Computed values

Pt3NiGeSi3 in Pm, +1% uniaxial strain along [100] | GGA-PBEsol | theoretical band gap Eg: 0.00 eV
AlGaAs2 in No. 156, -0.75% (0001) biaxial strain | GGA-PBEsol | theoretical minimum direct band gap: 0.874 eV
RuSmSi in No. 129, +1.6% (001) biaxial strain | MACE-MPA-0 (machine-learned potential) | energy difference ΔE with respect to the unstrained lattice: 6.622 meV/atom | average of the two in-plane principal stresses (tension taken as positive): 3.288 GPa
Al5In2PAs6 in No. 8, strained +3.6% in shear between [100] and [010] | HSE06@PBE | theoretical minimum direct band gap: 1.876 eV
NdCrSe3 in Pnma | GGA-PBE | cell volume per atom: 22.0 Å3/atom
Ti3Ni3Al2 in Pm, +2% uniaxial strain along [001] | GGA-PBEsol | longest Ti bond length in the first coordination shell: 3.109 Å | average strain perpendicular to the loading direction: -0.543 %
galena (PbS) in Fm-3m | GW (G0W0 from LDA) | theoretical band gap Eg: 0.87 eV; vs measured: band gap = 0.41 eV (direct)
SnGeO2, two-dimensional crystal, uniaxial Δa/a0 = +2.4% at fixed transverse dimensions, with a the shortest lattice vector | r²SCAN | theoretical band gap Eg: 3.26 eV
alpha-cristobalite SiO2, +1% (100) biaxial strain | GGA-PBEsol | lowest zone-center optical phonon frequency (negative if imaginary): 34.79 1/cm | mean clamped-ion dielectric constant: 2.228; vs measured: unstrained SiO2 (P41212): electronic permittivity = 2.2 (along c)
AuYNa2Cl6 in No. 225 | GGA-PBE | mh* (harmonic average over directions): 0.821 m_e
PtNiF6 in No. 148, ε_biax = +1.5% in the (0001) plane, all other strains zero | LDA (remark: doubtful) | CBM effective mass: 7.05 m_e
Zn2Cd2MgTe5 in No. 160 | MACE-MPA-0 (machine-learned potential) | bulk elastic modulus: 38 GPa